crystal  space group  case  observed  theory  remark  calculated bandgap [eV]
LaNiO3  R-3c  -  band gap 0 eV (a metal, no gap)  r²SCAN  -  0.0
K2SrTc2O5F2  No. 139  -  -  HSE  -  2.6
YMnSiO5  C2/c  -  -  HSE  -  3.5
Rh2WO7  No. 14  -  -  r²SCAN+rVV10  -  0.0
Cs40Na10CrAg9Bi20  No. 2  -  -  HSE  -  0.8
Tl(NO3)3  No. 167  -  -  HSE  -  3.0
TiMo3Mn6Ge2  No. 156  -  -  r²SCAN  -  0.0
Fe3CoN  No. 221  -  -  r²SCAN  -  0.0
Sc2MoO5  No. 12  -  -  r²SCAN  -  0.4
LaTa2NbN6  P21/c  -  -  HSE  -  2.3
Zr2Te3F2  No. 187  -  -  r²SCAN+rVV10  -  0.4
Hf3WN6  No. 33  -  -  r²SCAN  -  1.6
MgNpRuO6  No. 35  -  -  r²SCAN  -  0.0
Ca2InSn2  No. 128  -  -  HSE  -  0.0
B26P3  No. 2  -  -  HSE  -  2.2
TbZrVO6  No. 13  -  -  r²SCAN  4f levels left out  3.0
HfWN3  C2/m  no spin  -  r²SCAN  -  0.1
K13Fe17O32  I-4  -  -  HSE  -  2.9
Ba5NiO2  P21/m  -  -  r²SCAN  -  0.0
TaCuSi  No. 62  -  -  r²SCAN  -  0.0
BaMo2O6  No. 2  -  -  r²SCAN  -  0.0
CaHg3As6O18Br2  No. 2  -  -  HSE  -  2.9
Be2MnO3  No. 33  -  -  r²SCAN+U  -  3.7
BeAl2VO6  No. 14  -  -  r²SCAN+U  -  1.4
Zn2OSe  No. 129  -  -  r²SCAN+rVV10  -  0.2
Sc2Zr4O8Se2S  P63/mmc  -  -  HSE  -  1.9
PaOs3B  No. 194  -  -  r²SCAN  -  0.0
Sr9Ni3O14  No. 47  -  -  r²SCAN  -  0.0
MnScTiO5  No. 14  -  -  r²SCAN+U  -  2.4
Ba12Zn7N6  No. 147  no spin  -  r²SCAN  -  0.0
zirconyl oxalate (ZrO(C2O4))  No. 66  -  -  r²SCAN+rVV10  -  3.2
NbMnAs  Pnma  -  -  r²SCAN  -  0.0